Calculated properties

Ru2MnGe (Fm-3m) by GGA-PBEsol -> lattice constant a 5.928 Å [experiment: a = 5.985 Å (powder)]
spinel CdCr2S4 by SCAN -> lattice constant a 10.265 Å [experiment: a = 10.243 Å (spinel)]
Cr3B4 (#71) by r²SCAN -> lattice constant a 2.914 Å, lattice constant b 3.069 Å, lattice constant c 12.853 Å [experiment: a = 2.949, b = 2.992 Å (powder, X-ray diffraction, on the paper's own axes)]
Tl6SI4 (#128) by HSEsol -> lattice constant a 9.113 Å, lattice constant c 9.686 Å [experiment: a = 9.176, c = 9.588 Å (293 K, diffraction)]
Mg3Cd (P63/mmc) by LAK -> lattice constant a 6.303 Å, lattice constant c 5.100 Å [experiment: a = 6.31 Å (hP8)]
pyrite-type PtSb2 (#205) by SCAN -> lattice constant a 6.460 Å [experiment: a = 6.44 Å (pyrite type)]
K3Nb2AsSe11 (#9) by vdW-DF2 -> lattice constant a 15.545 Å, lattice constant b 13.424 Å, lattice constant c 10.328 Å, cell angle β 100.94 degrees
BaGa2Ge2O8 (#14) by LDA -> lattice constant a 8.650 Å, lattice constant b 9.822 Å, lattice constant c 9.260 Å, cell angle β 90.39 degrees
CdMoTeO6 (P-421m) by LDA -> lattice constant a 5.201 Å, lattice constant c 8.754 Å [experiment: a = 5.284 Å (tetragonal)]
WB4 (#194) by revPBE -> lattice constant a 2.968 Å, lattice constant c 11.032 Å
rock-salt RbCl by vdW-DF3-opt2 -> lattice constant a 6.535 Å [experiment: a = 6.56 Å (NaCl type (B1))]
A15 Mo3Si (#223) by r²SCAN -> lattice constant a 4.885 Å [experiment: a = 4.886 Å (diffraction)]
covellite CuS (#194) by vdW-DF-cx -> lattice constant a 3.763 Å, lattice constant c 16.264 Å [experiment: a = 3.794, c = 16.341 Å (hexagonal covellite, powder, XRD)]
Li2PbGeS4 (#121) by revPBE+D3 -> lattice constant a 6.457 Å, lattice constant c 7.622 Å [experiment: a = 6.522, c = 7.76 Å]
SrZrO3 (Pnma) by LDA -> lattice constant a 5.767 Å, lattice constant b 8.086 Å, lattice constant c 5.705 Å [experiment: a = 4.088 Å (on the paper's own axes)]
half-Heusler ErPdBi by r2SCAN+D3 -> lattice constant a 6.596 Å [experiment: a = 6.595 Å (300 K, powder X-ray diffraction)]